First-principles data

Q: What does PET-OMAD-S (machine-learned potential) give for omega-elemental tantalum (P6/mmm)?
A: The volume is 18.0 A^3/atom.
Experiment gives Ta (P-421m) a volume of 18.44 Å³/atom (295 K, diffraction).

Q: What does rev-vdW-DF2 give for TiZrTe4 (P2/m)?
A: The unit cell dimension a is 6.576 Å, the unit-cell edge length b is 3.838 Å, the cell parameter along the c axis is 6.689 Å, the crystallographic density D_x is 6.388 g/cc, the mean nearest-neighbor separation is 2.810 Å and the ∠(a, c) of the conventional cell is 90.17 deg.
When TiZrTe4 (P2/m) is measured, c = 6.55 Å (X-ray diffraction, on the paper's own axes).

Task: estimate the DFT (PBE) result for InFeO₃ (indium iron oxide) (R-3) (remark: doubtful).
Answer: m_e* 2.48 m₀

Task: estimate the DFT-LDA result for Sc₅SbSe₄Te₅ (Cm).
Answer: calculated lowest direct bandgap 0.325 eV

Q: What does revPBE give for AgNbS3 (R3c) (remark: doubtful: it includes the strain energy of another functional's geometry)?
A: The ΔH_f is -0.48 eV atom⁻¹.

Task: estimate the DFT (PBE) result for the Ag-Sn compound Ag₃Sn (Pm-3m).
Answer: ΔH_f 0.00 eV atom⁻¹
In experiments on Ag3Sn (Pmmn), the formation enthalpy is -18.8 kJ/mol (extrapolated from measurements at 327 to 427 K, at 298 K, by electromotive force measurements).

Q: What does DFT (PBE) give for A7 elemental antimony?
A: The volume is 32.4 A^3/atom.
Experimentally, it has a volume of 30.14 Å³/atom (diffraction).

Q: What does DFT (PBEsol) give for Cu₂ZnHfS₄ (copper zinc hafnium sulfide) (I-4) (under uniaxial strain of +2% in the [110] direction)?
A: The cell parameter along the c axis is 10.68 Å, the crystallographic density D_x is 5.362 g/cc, the mean nearest-neighbor separation is 2.305 Å, the shortest Cu–X distance (X in the first shell) is 2.286 Å, the maximum first-shell Cu–neighbour separation r_max is 2.290 Å and the mean lateral strain ε_lat is -0.758 %.